Computed values

| compound | space group | system | method | remark | theoretical band gap [eV] | measured |
|---|---|---|---|---|---|---|
| tetragonal K4PtNiH4 | P4/mmm, No. 123 | -1% uniaxial strain along [110] | PBEsol | doubtful: the gap is so narrow that the bands may be crossed or inverted | 0.05 | - |
| ε-FeSi | - | biaxially strained by +1.6% in the (001) plane | GW (G₀W₀@PBEsol) | - | 0.19 | unstrained FeSi (B20, P213): band gap = 0.05 eV (at low temperature, approximate) |
| Cd$_{2}$HgZn$_{3}$Te$_{6}$ | P3m1 | ordered, space group P3m1, 40% unlike pairs | HSE06@PBE | - | 1.14 | - |
| YAgOS | I-4m2 | at p = 6 GPa | PBEsol | - | 0.00 | - |
| ordered W$_{0.5}$Mo$_{0.5}$ | I4$_{1}$/amd | - | PBEsol | - | 0.00 | - |
| CuSbS$_{2}$ | Pnma | +1.8% shear deformation between [100] and [001] | HSE06 | - | 1.49 | CuSbS2 (Pnma): optical gap = 1.4 eV (taken as an indirect edge, at an unstated temperature, by diffuse reflectance, on a powder) |
| ordered W$_{0.75}$Mo$_{0.25}$Se$_{2}$ | P-6m2 | biaxially strained by -3% in the (0001) plane | HSE06@PBE | - | 1.29 | - |
| K2NiF4-type Sr$_{2}$RuO$_{4}$ | - | biaxially strained by -4.5% in the (001) plane | PW91 | - | 0.00 | - |
| TiZrMo$_{4}$N$_{6}$ | P3m1 | - | LDA | - | 0.00 | - |
| PbSi4C5 | P3m1 | - | PBE0 | - | 1.55 | - |
| Ag$_{2}$Ni$_{3}$SbO$_{8}$ | R-3m | at p = 12 GPa | TPSS | - | 0.00 | - |
| AsSbSTe2 | R3m | at 1 GPa | HSE06@PBE | doubtful: the step to a band edge, which was taken from another method's bands, may not hold here | 0.32 | - |
| ordered W$_{0.5}$Mo$_{0.5}$Se$_{2}$ | P-6m2 | - | GW (G₀W₀@PBE) | doubtful | 1.01 | W0.5Mo0.5Se2 (monolayer, P63/mmc): optical gap = 1.57 eV (monolayer, 300 K, photoluminescence) |
| MnFe$_{3}$Pt$_{4}$ | I4/mmm | at the lattice parameters of MnFe$_{3}$Ni$_{4}$ | WC | - | 0.00 | - |
| monoclinic InGaAl4N6 | Cm, No. 8 | -3% biaxial strain in the (010) plane | PBEsol | - | 2.52 | - |
| ordered Sn$_{0.5}$Si$_{0.5}$O$_{2}$ | Pmma | at p = 1.5 GPa | HSE06@PBE | - | 4.33 | - |
| In$_{2}$Al$_{5}$ | C2/m | - | PBEsol | - | 0.00 | - |
| WS$_{3}$ | P4/ncc | - | r2SCAN | - | 1.04 | - |
| GeSnO4 | Pmn21 | - | PBE | - | 1.35 | - |
| SnGe$_{3}$S$_{2}$Se$_{2}$ | Pm | - | GW (G₀W₀@PBE) | - | 1.21 | - |
| Nb$_{4}$CN$_{3}$ | P3m1 | - | PW91 | - | 0.00 | - |
| InGaAlP$_{3}$ | Imm2 | - | PBE0@PBE | - | 2.78 | - |
| PbTi2ZrS6 | P4/mmm | - | PBE | - | 0.00 | - |
| orthorhombic SnSe | Pnma | - | GW (G₀W₀@PBE) | - | 0.91 | band gap = 0.88 eV (polycrystal, 95% dense, UV-Vis-NIR reflectance) |